orthorhombic Ba₇LuCu₂₄O₃₂ (Fmmm) | r2SCAN+U (remark: the magnetic order is undecided) | largest atomic moment: 0.62 μB | magnetisation: 0.00 T | size of the spin polarisation at Fermi level: 0.00 %
Ba5V5O14 (P-3m1) | r²SCAN | largest atomic moment: 1.66 μB | magnetisation: 0.03 T | lead of parallel spins over the best other order: -4 meV per magnetic atom
cubic W₄Co₂C (Fd3̄m) | r²SCAN | largest atomic moment: 0.97 μB | magnetisation: 0.24 T | size of the spin polarisation at Fermi level: 35 % | lead of parallel spins over the best other order: 11 meV per magnetic atom
hexagonal Cr₄OsGaC₂ (P6̄m2) | r²SCAN | largest atomic moment: 1.30 μB | magnetisation: 0.00 T | size of the spin polarisation at Fermi level: 0.00 % | lead of parallel spins over the best other order: -28 meV per magnetic atom
triclinic Ga₃W(NO₂)₄(NO₃)₁₆ (P1) | r2SCAN+rVV10 (remark: the magnetic order is undecided) | largest atomic moment: 0.96 μB | magnetisation: 0.01 T | lead of parallel spins over the best other order: 0.0 meV per magnetic atom
rhombohedral Ca₂Mn₂Ni₁₅ (R3̄m) | r²SCAN | largest atomic moment: 3.73 μB | magnetisation: 0.79 T | size of the spin polarisation at Fermi level: 67 % | lead of parallel spins over the best other order: 18 meV per magnetic atom
hexagonal FeNb₄Se₈ (P6₃/mmc) | r²SCAN | largest atomic moment: 3.24 μB | magnetisation: 0.14 T | size of the spin polarisation at Fermi level: 4 % | lead of parallel spins over the best other order: 5 meV per magnetic atom
orthorhombic Ba₄CaCuSi₈B₄O₂₈ (Fmm2) | r²SCAN (remark: the magnetic order is undecided) | largest atomic moment: 0.71 μB | magnetisation: 0.02 T | lead of parallel spins over the best other order: 0.0 meV per magnetic atom
Dy-123 (DyBCO) | r²SCAN (remark: 4f moments left out) | largest atomic moment: 0.40 μB | magnetisation: 0.00 T | size of the spin polarisation at Fermi level: 0.00 % | lead of parallel spins over the best other order: -26 meV per magnetic atom; vs measured: ordered moment 7.2 μB (powder, for Dy, neutron diffraction)
hexagonal Ce₇Rh₃ (P6₃mc) | r²SCAN | largest atomic moment: 0.96 μB | magnetisation: 0.34 T | size of the spin polarisation at Fermi level: 40 % | lead of parallel spins over the best other order: 7 meV per magnetic atom
cubic Mn₃Co₄Al (Im3̄m) | r²SCAN | largest atomic moment: 2.97 μB | magnetisation: 1.54 T | size of the spin polarisation at Fermi level: 88 % | lead of parallel spins over the best other order: 64 meV per magnetic atom
triclinic Bi₂₄NbSb₇S₄₈ (P1) | r2SCAN+rVV10 | largest atomic moment: 1.16 μB | magnetisation: 0.00 T | lead of parallel spins over the best other order: -1.9 meV per magnetic atom
orthorhombic vanadium(III) phosphate (Cmcm) | r2SCAN+U | largest atomic moment: 1.52 μB | magnetisation: 0.00 T | lead of parallel spins over the best other order: -22 meV per magnetic atom; vs measured: ordered moment 0.8 μB (for V, at 2 K, by neutron diffraction, on a powder)
orthorhombic Ru₃IrO₈ (Immm) | r²SCAN | largest atomic moment: 0.66 μB | magnetisation: 0.05 T | size of the spin polarisation at Fermi level: 6 % | lead of parallel spins over the best other order: -11 meV per magnetic atom
orthorhombic MnGeN₂ (manganese germanium nitride) (Pna2₁) | r2SCANh | largest atomic moment: 3.97 μB | magnetisation: 0.00 T | lead of parallel spins over the best other order: -176 meV per magnetic atom; vs measured: ordered moment 3.5 μB (for Mn, 298 K)
monoclinic Sn₃Ge₈VTe₁₂ (Cm) | r2SCAN+rVV10 (remark: the magnetic order is undecided) | largest atomic moment: 2.63 μB | magnetisation: 0.05 T | lead of parallel spins over the best other order: 3 meV per magnetic atom
HfCoGe2 (P4/nmm) | r²SCAN | largest atomic moment: 0.90 μB | magnetisation: 0.00 T | size of the spin polarisation at Fermi level: 0.00 % | lead of parallel spins over the best other order: -11 meV per magnetic atom
cubic ZrGa₂₆As₂₇ (F4̄3m) | r²SCAN (remark: the magnetic order is undecided) | largest atomic moment: 0.41 μB | magnetisation: 0.01 T | size of the spin polarisation at Fermi level: 95 % | lead of parallel spins over the best other order: 0.0 meV per magnetic atom
gadolinium aluminum garnet (Gd₃Al₅O₁₂) | r²SCAN (remark: the magnetic order is undecided) | largest atomic moment: 6.87 μB | magnetisation: 0.00 T | lead of parallel spins over the best other order: -1 meV per magnetic atom
orthorhombic MnFe₅ (Amm2) | r²SCAN | largest atomic moment: 3.54 μB | magnetisation: 2.73 T | size of the spin polarisation at Fermi level: 61 % | lead of parallel spins over the best other order: 25 meV per magnetic atom
rhombohedral TiVO₃ (R3c) | r2SCAN+U+rVV10 | largest atomic moment: 1.94 μB | magnetisation: 0.00 T | lead of parallel spins over the best other order: -64 meV per magnetic atom
Fe5Pd (Cmmm) | r²SCAN | largest atomic moment: 3.00 μB | magnetisation: 2.27 T | size of the spin polarisation at Fermi level: 38 % | lead of parallel spins over the best other order: 178 meV per magnetic atom
monoclinic NiO(OH) (nickel oxyhydroxide) (Cm) | r2SCANh | largest atomic moment: 0.90 μB | magnetisation: 0.36 T | lead of parallel spins over the best other order: 0.0 meV per magnetic atom
tetragonal Gd₂Te₃ (gadolinium(III) telluride) (P4̄m2) | r²SCAN | largest atomic moment: 7.06 μB | magnetisation: 0.00 T | lead of parallel spins over the best other order: -2 meV per magnetic atom
TaFePt6 (P4/mmm) | r²SCAN | largest atomic moment: 3.53 μB | magnetisation: 0.40 T | size of the spin polarisation at Fermi level: 41 % | lead of parallel spins over the best other order: 18 meV per magnetic atom
triclinic Hg₈Zn₃VSe₁₂ (P1) | r2SCAN+rVV10 (remark: the magnetic order is undecided) | largest atomic moment: 2.14 μB | magnetisation: 0.05 T | size of the spin polarisation at Fermi level: 57 % | lead of parallel spins over the best other order: 0.0 meV per magnetic atom
La2Ni21B6 (Fm-3m) | r²SCAN | largest atomic moment: 0.41 μB | magnetisation: 0.04 T | size of the spin polarisation at Fermi level: 10 % | lead of parallel spins over the best other order: 5.7 meV per magnetic atom
trigonal FeGa₂F₉ (P3̄m1) | r2SCAN+rVV10 | largest atomic moment: 4.05 μB | magnetisation: 0.00 T | lead of parallel spins over the best other order: -8 meV per magnetic atom
monoclinic BaMn₂O₄ (P2₁/c) | r2SCAN+rVV10 | largest atomic moment: 3.08 μB | magnetisation: 0.00 T | lead of parallel spins over the best other order: -131 meV per magnetic atom
Co2RuSn2 (Pmma) | r²SCAN | largest atomic moment: 1.30 μB | magnetisation: 0.47 T | size of the spin polarisation at Fermi level: 53 % | lead of parallel spins over the best other order: 9 meV per magnetic atom
monoclinic NiGa₂Se₄ (C2) | r²SCAN | largest atomic moment: 1.38 μB | magnetisation: 0.00 T | lead of parallel spins over the best other order: -8.9 meV per magnetic atom
triclinic Rh₇ReSe₃₆Cl₂₄ (P1) | r2SCAN+rVV10 (remark: the magnetic order is undecided) | largest atomic moment: 1.12 μB | magnetisation: 0.01 T | lead of parallel spins over the best other order: 0.0 meV per magnetic atom